Calculations on Rb2KScF6 [P21/c] with r²SCAN yield a volume of 18 Å³/atom. As measured, it has a volume of 18.17 Å³/atom (150 K, diffraction). Calculations on PdIn2 [Fddd] with r²SCAN yield a volume of 20 Å³/atom. With r2SCAN+rVV10, we obtain for Sr5Sb2OS [P4/mmm] a volume of 30 Å³/atom. With r2SCAN+rVV10, we obtain for Ac2YK3Te6 [C2/m] a volume of 39 Å³/atom. Calculations on C5H12GaN [P21/c] with r2SCAN+rVV10 yield a volume of 9 Å³/atom. With r²SCAN, we obtain for TiLa2N3H [Immm] a volume of 14 Å³/atom. Calculations on Al3La2Ge [Pmm2] with r²SCAN yield a volume of 25 Å³/atom. With r2SCAN+U+rVV10, we obtain for MoCoSeO6 [P21212] a volume of 12 Å³/atom. Calculations on Rh6NiCr2 [C2/m] with r²SCAN yield a volume of 13 Å³/atom. Calculations on GaRhZr6 [R-3] with r²SCAN yield a volume of 20 Å³/atom. Calculations on MoTiCu6Se8 [P-42m] with r²SCAN yield a volume of 22 Å³/atom. Calculations on ScNaSiO4 [Pnma] with r²SCAN yield a volume of 12 Å³/atom.